Ru2PtNi (space group P4mm), -2.4% biaxial strain in the (001) plane by MACE-MPA-0 (machine-learned potential) → volume 13.4 Å³ per atom
Hf₅C₂N₃ (space group I4/mmm, No. 139), under uniaxial strain of +2.4% in the [001] direction by PBEsol → volume 11.9 Å³ per atom
ordered AlP₀.₆Sb₀.₄ (space group R3m, No. 160) by PET-MAD-S 1.6 (machine-learned potential) → volume 23.9 Å³ per atom
Re4STe7 (space group P3m1) by rev-vdW-DF2 → volume 24.6 Å³ per atom
magnesium plumbide (space group Fm-3m, No. 225) by vdW-DF-cx → volume 27.3 Å³ per atom [measured: volume 26.38 Å³/atom (293 K, diffraction)]
ordered Sr₀.₅Ca₀.₅Cd₂Sb₂ (space group P-3m1, No. 164) by PBEsol → volume 28.8 Å³ per atom
InGaO3 (space group R3c) by SevenNet-l3i5 (machine-learned potential) → volume 11.5 Å³ per atom [measured: InGaO3 (P63/mmc): volume 11.42 Å³/atom (diffraction)]
Pb₃SnO (space group Pm-3m, No. 221) by MACE-MPA-0 (machine-learned potential) → volume 26.1 Å³ per atom
ordered Ta₀.₅Nb₀.₅Te₂ (space group P-6m2, No. 187), biaxial ε_∥ = +1%, (0001) plane by rev-vdW-DF2 → volume 27.3 Å³ per atom
Sr₂TiMnO₆ (space group P4/mmm, No. 123), external pressure of 4 GPa by PET-OMat-S (machine-learned potential) (remark: not the ground state) → volume 11.6 Å³ per atom
BaAl₂B₂O₇ (space group R32, No. 155), biaxial ε_∥ = +3%, (0001) plane by r²SCAN → volume 15.4 Å³ per atom
ordered InP₀.₅As₀.₂₅Sb₀.₂₅ (space group Pmm2, No. 25) by GFN1-xTB (tight binding) → volume 28.7 Å³ per atom
ordered Sn₀.₈₇₅Si₀.₁₂₅ (space group P-43m, No. 215) by GFN1-xTB (tight binding) → volume 32.5 Å³ per atom
Na₂PdC₂ (space group P-3m1, No. 164) by PBEsol → volume 17.8 Å³ per atom
MgCdSe2 (space group P3m1), -0.75% biaxial strain in the (11-20) plane by PBE → volume 28.0 Å³ per atom
ordered AlSe₀.₅S₀.₅ (space group P6₃mc, No. 186) by LDA → volume 22.4 Å³ per atom